Simulation summary

crystal; symmetry; system; functional; mean atomic volume [Å³ per atom]; experiment
LiZn₂GaS₄; I-42m, No. 121; at a pressure of 15 GPa; optB88-vdW; 17.1; -
Ta2Nb2CN; P3m1; -2% biaxial strain in the (0001) plane; optB86b-vdW; 13.4; -
Ba₂AuCu; R3m, No. 160; -; HSEsol; 37.3; -
NbRuIr; P6₃/mmc, No. 194; -; MACE-MPA-0 (machine-learned potential); 15.5; -
NaIrSe₂; R-3m, No. 166; -; r2SCAN; 20.5; -
MgZn₄SeTe₄; Imm2, No. 44; -1.2% [001] uniaxial strain; MACE-MPA-0 (machine-learned potential); 29.4; -
GeSi2; P-3m1; -; PET-OMat-S (machine-learned potential); 21.4; -
MgS; R3m, No. 160; -; vdW-DF-C09; 23.2; MgS (Fm-3m): volume = 17.61 Å³/atom (diffraction)